Calculated properties

## Mo2Br7Cl (space group Cm)
rVV10 results
formation energy: -0.9 eV/atom

## MnNi5Ga4 (space group P4/mmm)
HSEsol results
D(E) averaged from about 0.2 eV below to about 0.2 eV above E_F: 0.278 states/eV per atom
spin polarization around the Fermi energy: -1.54 %
maximum site-projected spin moment: 4.091 Bohr magnetons

## Ta6MoW4Ir (space group Imm2)
r2SCAN results
mean atomic volume: 17 Å^3/atom

## C6H4F8N2O6 (space group P-1), at p = 2 GPa
HSE06+D3 results
theoretical band gap: 6.2 eV

## C4H6 (space group C2/m), -2.25% biaxial strain in the (001) plane, other dimensions held
LDA results
remark: doubtful
harmonic average of the effective mass of holes over crystal directions: 1.087 mₑ

## Pt2PSb2Cl (space group P21)
HSE06 results
theoretical band gap: 0.0 eV

## La2Sc2In2O (space group I4/mmm)
PBEsol results
length of lattice vector a: 4.497 Å
cell parameter along the c axis: 16.50 Å
ρ: 6.106 g/cm3
avg. NN distance r_NN: 2.615 Å

## Ta2WAl (space group P4/mmm)
HSE06 results
formation energy: -0.2 eV/atom

## Zr3PdSi3 (space group C2/m), +3% (001) biaxial strain
r2SCAN results
D(E) averaged from about 0.4 eV below to about 0.4 eV above E_F: 0.435 states/eV per atom
strain energy: 26.76 meV atom⁻¹
mean in-plane stress (negative in compression): 7.891 GPa

## HfSSe (space group C2/m), at p = 6 GPa
mBEEF results
harmonic average of the effective mass of holes over crystal directions: 0.389 mₑ

## TiCoIrAg (space group P4222)
PBEsol results
D(E) averaged from about 0.4 eV below to about 0.4 eV above E_F: 0.804 states/eV per atom
spin polarization around the Fermi energy: -42.41 %
maximum site-projected spin moment: 0.980 Bohr magnetons

## Ni2AgRu4 (space group Imm2)
PBEsol results
mean atomic volume: 13 Å^3/atom

## Mo2Al3 (space group I4/mmm)
PBEsol results
C44: 100.9 GPa
Poisson's ratio from the Hill-averaged bulk and shear moduli: 0.315

## CrPt2Cd (space group P4/mmm), ε_[110] = +1.2%, uniaxial
PBEsol results
mean atomic volume: 15 Å^3/atom

## ZrSn4S4Se6 (space group P3m1)
PET-OMat-S+D3(BJ) (machine-learned potential) results
formation energy: -0.6 eV/atom

## hexagonal SrNiO3 (space group P63/mmc)
PBEsol+DMFT results
largest screened d-shell local moment in the paramagnetic phase: 0.000 Bohr magnetons
highest instantaneous on-site magnetic moment of the d electrons: 1.175 Bohr magnetons

## C16H4Cl4N4 (space group P-1)
r2SCAN+D3(BJ) results
remark: doubtful
harmonic average of the effective mass of holes over crystal directions: 1.425 mₑ

## Al5CuSe6S2 (space group R3m)
PBEsol results
mean atomic volume: 20 Å^3/atom

## C8H10ClN3O (space group P-1), at 0.5 GPa
HSE06+D3(BJ) results
theoretical band gap: 3.7 eV

## Fe10CoPd (space group C2/m), ε_[010] = +1%, uniaxial
r2SCAN results
length of lattice vector a: 8.207 Å
b: 5.807 Å
cell parameter along the c axis: 6.427 Å
ρ: 8.283 g/cm3
avg. NN distance r_NN: 2.467 Å
shortest Fe–neighbor distance in the first coordination shell: 2.441 Å

## C28H20N2O2S2 (space group P21/c)
r2SCAN+D3(BJ) results
length of lattice vector a: 5.511 Å
b: 11.33 Å
cell parameter along the c axis: 17.29 Å
ρ: 1.510 g/cm3
avg. NN distance r_NN: 1.174 Å
conventional-cell β: 101.6 °
expt.: a = 5.572 Å (single crystal, 123 K, single-crystal X-ray diffraction, on the paper's own axes)

## La2CuO4 (space group Cmce), +1.5% uniaxial strain along [010]
vdW-DF results
D(E) averaged from about 0.4 eV below to about 0.4 eV above E_F: 0.147 states/eV per atom

## La4SnPbO10 (space group P2/m), +1.5% uniaxial strain along [010]
LDA results
average electron effective mass: 0.35 mₑ

## Pd4In3 (space group I4/mmm)
MACE-MPA-0 (machine-learned potential) results
mean atomic volume: 18 Å^3/atom

## ZnHg4Se2Te3 (space group I-4m2), -1% biaxial strain in the (001) plane
SOGGA results
mean atomic volume: 30 Å^3/atom

## YCuCoGe2 (space group I-4m2)
LDA results
net magnetization: 0.1 μ_B/atom

## Li2SrAsP (space group I4mm)
SCAN0 results
theoretical band gap: 1.3 eV

## Pb3ZrTiRuO9 (space group Amm2), -1.2% (100) biaxial strain
PBEsol results
mean atomic volume: 13 Å^3/atom

## tetragonal calcium titanium oxide perovskite, uniaxially strained by +1.5% along [110], zero transverse strain
r2SCAN results
remark: doubtful
average electron effective mass: 0.83 mₑ

## MgZn5Te6 (space group P3m1)
PBEsol results
remark: without LO-TO splitting
highest phonon wavenumber at q = 0 (without LO–TO splitting): 288 cm^-1

## La6O6SeS2 (space group P-31m), lattice parameters set to Yb6O6SeS2 values
r2SCAN results
avg. NN distance r_NN: 2.342 Å
average nearest-neighbor distance at the 4-coordinate La site: 2.255 Å

## B4N3As (space group Amm2)
WC results
remark: doubtful: it includes the strain energy of another functional's geometry
formation energy: -0.5 eV/atom